SrCuSb (P63/mmc): theory against experiment

Young's modulus: calculated: r2SCAN+rVV10 96.6 GPa; PET-OMat-S (machine-learned potential) 77.2 GPa; PBEsol 89.67 GPa; r²SCAN 92 GPa | experiment: 85 GPa (polycrystal, 99% dense, 295 K, sing-around ultrasonics)
Lattice constant a: calculated: PBEsol 4.465 Å; r²SCAN 4.514 Å | experiment: 4.527 Å (295 K, powder XRD); 4.52 Å (single crystal, single-crystal X-ray photographs)
Debye temperature: calculated: PBEsol 277.7 K; r2SCAN+rVV10 290 K; r²SCAN 283 K; PET-OMat-S (machine-learned potential) 259.7 K | experiment: 279 K (polycrystal, from elastic constants, from room-temperature ultrasonic sound velocities)